DFT results

At the r2SCAN+D3(BJ) level, monoclinic CHP5O3 (#9) shows a theoretical energy gap of 0.9 eV.
At the HISS level, hexagonal YRu2Cd3 (#191) (at 20 GPa) shows a theoretical energy gap of 0.0 eV.
According to HSE06+D3(BJ), Hf3S4SeTe (P3m1) (+1.6% biaxial strain in the (0001) plane) has a theoretical energy gap of 0.0 eV.
At the B1WC level, orthorhombic NiSeO3 (nickel selenite) (#62) (remark: not the ground state) shows a theoretical energy gap of 3.3 eV.
According to r2SCAN+D3(BJ), triclinic C6H12Se2 (#2) (at 2 GPa) has a theoretical energy gap of 1.8 eV.
At the GW (G0W0@PBE) level, triclinic SrC2 (strontium carbide) (#2) (started as P-1 (form 1)) shows a theoretical energy gap of 3.6 eV.
As measured, unstrained Ag2GeS3 (Cmc21) has a band gap of 2.04 eV (powder, UV-vis diffuse reflectance). According to LC-ωPBE, orthorhombic Ag2GeS3 (#36) (-2.4% uniaxial strain along [010]) has a theoretical energy gap of 6.9 eV.
Experimentally, AgGaSe2 (I-42d) has a band gap of 1.8 eV. According to DFT (PBEsol), monoclinic AgGaSe2 (AGSe) (#8) has a theoretical energy gap of 0.0 eV.
At the r2SCAN+rVV10 level, HfTa2SnSe8 (P2/m) shows a theoretical energy gap of 0.0 eV.
At the PBE0 level, trigonal PbHg3SSe3 (#156) (-4.5% biaxial strain in the (0001) plane) (remark: doubtful) shows a theoretical energy gap of 1.2 eV.
According to hybrid DFT (HSE06), CaZn (Cmcm) has a theoretical energy gap of 0.0 eV.
At the GW (G0W0@r2SCAN) level, PdTeO3 (P21/m) shows a theoretical energy gap of 1.8 eV.